DFT results

With self-consistent phonons (a learned potential corrected by r²SCAN+rVV10, on DFT's structure as the potential relaxed it when warm), we obtain for RbSnSb [P63mc] a SCPH volume V at T = 300 K with an interatomic potential corrected to the r2SCAN level of 38.79 Å³/atom and a σ^A(300 K) from SCPH with the geometry optimized by an r²SCAN+rVV10-corrected ML potential of 0.21.
Calculations on HgLa2O2S2 [P42/nmc, no. 137] with self-consistent phonons (a learned potential corrected by r²SCAN, on DFT's structure as the potential relaxed it when warm) yield a SCPH volume V at T = 300 K with an interatomic potential corrected to the r2SCAN level of 21.02 Å³/atom and a σ^A (300 K, SCPH, r²SCAN-corrected ML potential) of 0.26.
With self-consistent phonons (a learned potential corrected by r²SCAN, on DFT's structure as the potential relaxed it when warm), we obtain for O12WY6 [R-3, no. 148] a SCPH volume V at T = 300 K with an interatomic potential corrected to the r2SCAN level of 13.64 Å³/atom and a σ^A (300 K, SCPH, r²SCAN-corrected ML potential) of 0.22. As measured, O12WY6 (R-3) has a volume of 13.45 Å³/atom (diffraction).